When CuGaS2 (I-42d) is measured, the band gap is 2.5 eV (10 K, free-exciton photoluminescence). Calculations on chalcopyrite CuGaS2 (space group I-42d, No. 122) with r²SCAN yield a minimum direct band gap in r2SCAN (starting point of the model) of 1.25 eV. With r²SCAN, we obtain for BrSbTe3Zn5 (space group P1, No. 1) a minimum direct band gap in r2SCAN (starting point of the model) of 1.62 eV.